Computed values

With rev-vdW-DF2, we obtain for a (11$\bar{2}$0)-oriented film of LaTaSi$_3$ (about 9 Å thick, orientation given in the ordered crystal's axes, with tin in place of the outermost silicon) a calculated energy band gap of 0.00 eV.
Calculations on PtAuAg$_2$ (R$\bar{3}$m) with optB88-vdW yield a calculated energy band gap of 0.00 eV.
Calculations on Zn$_2$TaN$_3$ (C2/m) with DD-r²SCANH yield a calculated energy band gap of 2.03 eV. In experiments on Zn2TaN3 (alloy, P63mc), the band gap is 2.4 eV (film, UV-Vis absorption).
Calculations on the (010) surface of TaAu5 (Amm2) (7.0 Å film) with HSE06 yield a calculated energy band gap of 0.00 eV.
Calculations on a two-dimensional crystal of GeSSe (Pmm2) (1-layer) with LDA yield a calculated energy band gap of 0.38 eV.
With optB88-vdW, we obtain for LaPtInGa$_2$ (P4/nmm) a calculated energy band gap of 0.00 eV.
Calculations on a (100) slab of Si$_2$C (disilicon carbide) (I$\bar{4}$m2) (4.9 Å thin film) with HSE06 yield a calculated energy band gap of 0.00 eV.
Calculations on a (100)-oriented film of CoSe$_2$ (cobalt diselenide) (≈9-Å-thick layer) with PBEsol+DMFT yield a calculated energy band gap of 0.00 eV.
Calculations on Ag$_4$Au$_5$Cu (P2/m) with MS-B86bl yield a calculated energy band gap of 0.00 eV.
With r2SCAN, we obtain for a Mg$_4$Ag$_5$Zn(110) slab (P4/mmm) (4.6 Å thin film) a calculated energy band gap of 0.00 eV.
Calculations on the (010) surface of YHOSe (P21/m) (5.9 Å film) with HSE06 yield a calculated energy band gap of 3.26 eV.
Calculations on a TaSi$_2$C$_3$(110) slab (Cmc2$_1$) (14.8 Å thin film) with HSE06 yield a calculated energy band gap of 0.00 eV.
Calculations on a (101)-oriented film of Ir$_3$Si (t ≈ 11 Å, outermost Ir atoms replaced with Ru) with r2SCAN yield a calculated energy band gap of 0.00 eV.
With HSE06, we obtain for a CoCr$_2$Se$_4$(001) slab (C2/m) (16.3 Å thin film) a calculated energy band gap of 0.00 eV.
With PBEsol+DMFT, we obtain for V (Pm-3n) a calculated energy band gap of 0.00 eV. In experiments on V (phase not stated), the band gap is 0 eV (metallic, no gap).
Calculations on the (010) surface of BaAg2VS4 (I222) (7.0 Å film) with HSE06 (remark: doubtful) yield a calculated energy band gap of 1.81 eV.
Calculations on a RhZnSb(110) slab (F$\bar{4}$3m) (17.1 Å thin film) with HSE06 yield a calculated energy band gap of 0.00 eV.
Calculations on a Mg$_2$Zn$_2$S$_3$Te(010) slab (Cm) (10.0 Å thin film) with HSE12 yield a calculated energy band gap of 3.63 eV.
With HSE06, we obtain for Ca$_4$Zn$_3$Cu$_3$Al$_2$ (Pm) a calculated energy band gap of 0.00 eV.
With PBEsol, we obtain for the (11-20) surface of MgCdSe2 (R-3m) (5.9 Å film) a calculated energy band gap of 0.00 eV.
Calculations on a MoRuGe$_4$(100) slab (P2$_1$/m) (6.3 Å thin film) with r2SCAN yield a calculated energy band gap of 0.00 eV.
With GW (G0W0@PBE), we obtain for a two-dimensional crystal of ZrSn$_3$S$_7$Se (Pm) (1-layer) a calculated energy band gap of 1.76 eV.
With r2SCAN, we obtain for InGa$_3$AsSb$_3$ (Pmm2) (remark: doubtful: the gap is so narrow that the bands may be crossed or inverted) a calculated energy band gap of 0.08 eV.
Calculations on ScTaCo$_2$Bi$_2$ (Pmn2$_1$) with r²SCAN+rVV10 yield a calculated energy band gap of 0.88 eV.
With HSE06, we obtain for a Fe$_3$Co$_2$Pt$_4$Ni(110) slab (Pmm2) (4.3 Å thin film) a calculated energy band gap of 0.00 eV.
With HSE06, we obtain for In$_3$AlGa$_2$P$_6$ (Cm) a calculated energy band gap of 2.05 eV.
Calculations on ScAuAl (P$\bar{6}$2c) with AM05 yield a calculated energy band gap of 0.00 eV.
Calculations on the (110) surface of Ba2SeTe (P4/mmm) (16.9 Å film) with optB86b-vdW yield a calculated energy band gap of 1.72 eV.
With r²SCAN+SOC, we obtain for CsCuF3 (I4/mcm) a calculated energy band gap of 0.00 eV.
With r²SCAN+SOC, we obtain for a BaIrP(001) slab (Cmce) (15.4 Å thin film) a calculated energy band gap of 0.00 eV.
Calculations on Sr$_3$PbO$_4$ (Pm$\bar{3}$m) with MVS yield a calculated energy band gap of 1.61 eV.
Calculations on a SrZnF$_4$(001) slab (I4$_1$/a) (11.6 Å thin film) with LDA yield a calculated energy band gap of 4.69 eV.